Simulation summary

Crystal & Space group & Case & Functional & Result & measured \\
\hline
Ni7O8 & Fm-3m & u: 6.0, double counting: fixed, kelvin: 1200 & PBEsol+DMFT at 1200 K with U = 6 eV and a fixed double counting & magnetic-ion share of the DMFT DOS at the gap edge where that share is smaller (0 if gapless or if a wide band sets the gap) 5 % & - \\
C6H4Cl & P-1 & - & a learned potential, on a structure that the potential relaxed and DFT didn't & MLIP-relaxed volume (no DFT relaxation) 10.58 Å^3/atom; energy of formation ΔE$_f$ from a machine-learned interatomic potential at the geometry optimized with that potential rather than DFT 0.052 eV/atom; MLIP energy above competing phases (MLIP-relaxed structure, no DFT relaxation) 253 meV/atom & volume 10.75 Å³/atom (125 K, diffraction) \\
Ba$_2$NiTcO$_6$ & P6$_3$mc & - & r2SCAN+U & maximum local magnetic moment 1.66 μ_B; saturation magnetic polarisation J$_s$ 0.26 T; min(E$_{non}$-FM) − E$_{FM}$ 9 meV per magnetic atom & - \\
CsNaHg$_2$S$_3$ & Pmm2 & - & HSE & theoretical minimum vertical gap between the valence and conduction bands 1.66 eV & - \\
antiperovskite FeCo$_3$N & - & double counting: fixed, kelvin: 600 & PBEsol+DMFT at 600 K with a fixed double counting & magnetic-ion share of the DMFT DOS at the gap edge where that share is smaller (0 if gapless or if a wide band sets the gap) 0.0 % & - \\
Rb2PtAs2 & Pnma & - & HSE & theoretical VBM–CBM gap 1.68 eV & - \\
LiFeF4 & I41/a & - & r2SCAN+U & maximum local magnetic moment 4.04 μ_B; saturation magnetic polarisation J$_s$ 0.00 T; min(E$_{non}$-FM) − E$_{FM}$ -31.8 meV per magnetic atom & - \\
TiZn$_2$ & R3m & - & r2SCAN+D4 & magnetic moment per atom 0.00 μ_B/atom & - \\
RbAuF$_4$ & Pm-3m & - & r²SCAN & volume 26.8 Å^3/atom & RbAuF4 (I4/mcm): volume 18.86 Å³/atom (diffraction) \\
Ca2CrO6Ru & P2_1/m, no. 11 & - & r²SCAN & maximum local magnetic moment 2.13 μ_B; saturation magnetic polarisation J$_s$ 0.00 T; min(E$_{non}$-FM) − E$_{FM}$ -148 meV per magnetic atom & - \\
Ti4Nb3Ga & P4/mmm & - & GGA-PBE & elastic shear modulus 33 GPa; modulus of elasticity 92 GPa & - \\
Ba$_3$SbBO$_3$ & P6$_3$/mmc & - & GGA-PBE & volume 25.1 Å^3/atom & - \\
TlAgOF$_2$ & Pnma & - & r²SCAN & magnetic moment per atom 0.00 μ_B/atom & - \\
Rb$_2$TeO$_3$ & C2/m & - & r²SCAN & volume 23.4 Å^3/atom & volume 22.73 Å³/atom (diffraction) \\
BeP$_2$O$_6$ & P6$_1$ & - & r2SCAN+rVV10 & E$_{form}$ -2.49 eV/atom & - \\
Cr3Si-type Ti$_3$Hg & - & - & PBEsol+DMFT at 600 K with a fixed double counting & magnetic-ion share of the DMFT DOS at the gap edge where that share is smaller (0 if gapless or if a wide band sets the gap) 0.0 % & - \\
Cs$_3$BP$_2$ & C2/c & - & HSE & theoretical minimum vertical gap between the valence and conduction bands 2.42 eV & - \\
FeTiF$_6$ & P-1 & - & r2SCAN+U & magnetic moment per atom 0.00 μ_B/atom & - \\
Li$_2$MgSnS$_4$ & Pna2$_1$ & - & r²SCAN & theoretical VBM–CBM gap 2.50 eV & - \\
MgNi(OH)$_6$ & P1 & - & r2SCAN+U+rVV10 & E$_{form}$ -1.29 eV/atom & - \\
MgNiSi$_2$O$_6$ & C2/c & - & r2SCAN+U & volume 10.0 Å^3/atom & - \\
BaCaCdSb$_2$ & Cmc2$_1$ & - & r2SCAN+rVV10 & E$_{form}$ -1.07 eV/atom & - \\
KIO & Cmcm & - & r2SCAN+rVV10 & volume 24.1 Å^3/atom & - \\
Ca$_3$SbBr$_6$ & P-3m1 & - & r2SCAN+rVV10 & volume 32.6 Å^3/atom & - \\
Ni2Ga2S5 & P-3m1 & - & r²SCAN & E$_{form}$ -0.68 eV/atom & - \\
CsNaCuSb & Pbcm & - & r²SCAN & E$_{form}$ -0.35 eV/atom & - \\
PbMgGe$_2$O$_6$ & C2/c & - & r2SCAN+rVV10 & bulk modulus K 110 GPa & - \\
Rb$_2$O & P4$_2$/mnm & start: HSE06 & G0W0@HSE06 & smallest direct quasiparticle gap from G0W0 on top of HSE06 2.43 eV; difference between the lowest direct and fundamental band gaps (E$_{dir}$ − E$_g$) from G₀W₀ on top of HSE06 0.14 eV & - \\
Au$_4$Al & P4/m & - & r²SCAN & magnetic moment per atom 0.00 μ_B/atom & - \\
Rb$_2$BaW$_2$O$_8$ & R-3m & - & r²SCAN & E$_{form}$ -2.60 eV/atom & - \\
Cs$_3$SeS$_2$ & P31m & - & r2SCAN+rVV10 & E$_{form}$ -1.15 eV/atom & - \\
TlCu$_2$O$_4$ & C2/c & - & r²SCAN & maximum local magnetic moment 0.54 μ_B; saturation magnetic polarisation J$_s$ 0.00 T; min(E$_{non}$-FM) − E$_{FM}$ -15 meV per magnetic atom & - \\